{"formula": "monoclinic KClO3", "xc": "HSE06+D3", "lattice constant a [Å]": 4.611, "lattice constant b [Å]": 5.551, "lattice constant c [Å]": 6.874, "cell angle β [degrees]": 107.82, "expt.": "a = 4.657, b = 5.591, c = 7.099 Å (single crystal, single-crystal X-ray diffraction, on the paper's own axes)"}
{"formula": "KCu4AsS4", "sg": "P2_1", "xc": "rVV10", "lattice constant a [Å]": 6.551, "lattice constant b [Å]": 6.476, "lattice constant c [Å]": 9.662, "cell angle β [degrees]": 102.30}
{"formula": "LuNi", "sg": "Pnma", "xc": "revPBE+D3", "formation energy [eV per atom]": -0.45, "expt.": "formation enthalpy -95 kJ/mol (give or take 0.023, by high-temperature direct synthesis calorimetry)"}
{"formula": "cubic BAs", "sg": "F-43m", "xc": "r²SCAN-L", "lattice constant a [Å]": 4.800, "expt.": "a = 4.777 Å (cubic, 298 K)"}
{"formula": "chalcopyrite CdGeP2", "xc": "HSE06+D3", "calculated band gap [eV]": 1.95, "expt.": "band gap 1.8 eV"}
{"formula": "Ni3P", "sg": "I-4", "xc": "optB86b-vdW", "lattice constant a [Å]": 8.914, "lattice constant c [Å]": 4.351, "expt.": "a = 8.954, c = 4.386 Å (tI32)"}
{"formula": "monoclinic Ga2S3", "sg": "Cc", "xc": "vdW-DF-cx", "formation energy [eV per atom]": -0.70, "expt.": "formation enthalpy -122.8 kcal/mol (298 K)"}
{"formula": "Eu3S4", "sg": "I-43d", "xc": "revPBE+D3", "formation energy [eV per atom]": -2.14}
{"formula": "CaC2-type KO2", "xc": "HSEsol", "formation energy [eV per atom]": -0.85, "expt.": "formation enthalpy -284.9 kJ/mol (298.15 K, National Bureau of Standards evaluation of measured thermochemical data)"}
{"formula": "FeB-type HfSi", "xc": "PBE+D3", "volume [Å³ per atom]": 16.6, "expt.": "volume 16.97 Å³/atom (diffraction)"}
{"formula": "Cr2SiO4", "sg": "Fddd", "xc": "LDA", "remark": "it relaxed far from the starting structure", "spin moment of Cr [μB]": 1.24}
{"formula": "Cr3Si-type V3Ge", "xc": "vdW-DF2", "volume [Å³ per atom]": 14.3, "expt.": "volume 13.48 Å³/atom (diffraction)"}